Experiment gives TiH2 (I4/mmm) a volume of 7.25 Å³/atom (diffraction). When ε-TiH2 (#139) is calculated with the RPA on the volume (on r2SCAN's orbitals), the V0 (RPA) is 7.15 Å^3/atom.
We ran r2SCAN+U on Co3(BO3)(PO4) (Cm) and found that its maximum atomic magnetic moment μ_max is 2.60 μB, its magnetisation μ0M is 0.00 T and its energetic preference for ferromagnetism over the lowest-lying alternative ordering is -7 meV per magnetic atom.
In the lab, Ag2CdSiS4 (Pmn21) shows a band gap of 2.56 eV (powder, diffuse reflectance). When Ag2CdSiS4 (Pmn21) is calculated with r²SCAN, the theoretical bandgap is 1.52 eV.
We ran r2SCAN+rVV10 on K2CuAs (#63) and found that its bulk elastic modulus is 25 GPa.
When a (2-1-12)-oriented Ti6O surface (#163) is calculated with r²SCAN, the E_surf is 2.29 J/m2.
When HfPdH (#63) is calculated with r²SCAN, the total magnetic moment per atom is 0.00 μ_B/atom.
When a (1 1 1)-oriented Cd3SiO5 surface (#215) is calculated with r²SCAN (remark: may be polar), the E_surf is 0.92 J/m2.
When a (0 1 0)-oriented Mn3Ni5 surface (#65) is calculated with r2SCAN+rVV10, the E_surf is 2.64 J/m2.
Measurements on YPtSb (F-43m) find a band gap of 0.16 eV (high-temperature resistivity). We ran HSE06 on YPtSb (F-43m) and found that its theoretical Eg (direct) is 0.79 eV and its theoretical E_gap with SO coupling is 0.57 eV.
We ran r²SCAN on Ni3Rh13 (#38) and found that its cell volume per atom is 13.3 Å^3/atom.
We ran r2SCAN with spin-orbit coupling in second variation on Fe5Co4 (#139) and found that its r2SCAN m_orb at the site with the largest local moment is 0.045 μB.
We ran r²SCAN on Fe8Pt (#139) and found that its volumetric mass density is 9.71 g cm⁻³, its formation energy with respect to competing phases is 32 meV/atom, its cohesive energy of the solid is 4.86 eV atom⁻¹ and its D(EF) is 0.53 per eV per atom.
When NaSrAsS4 (#40) is calculated with r2SCAN+rVV10, the heat of formation is -1.15 eV atom⁻¹.
When perovskite LaRhO3 is calculated with r²SCAN, the heat of formation is -2.40 eV atom⁻¹.
When Nb4Mo3Ru (#47) is calculated with r²SCAN, the volumetric mass density is 9.58 g cm⁻³, the formation energy with respect to competing phases is 3 meV/atom, the cohesive energy of the solid is 6.30 eV atom⁻¹ and the D(EF) is 0.53 per eV per atom.
We ran the RPA on formation and cohesion (on r2SCAN's orbitals) on TiTaC2 (#166) (remark: from hcp Ti) and found that its random-phase-approximation (RPA) formation energy is -0.88 eV atom⁻¹.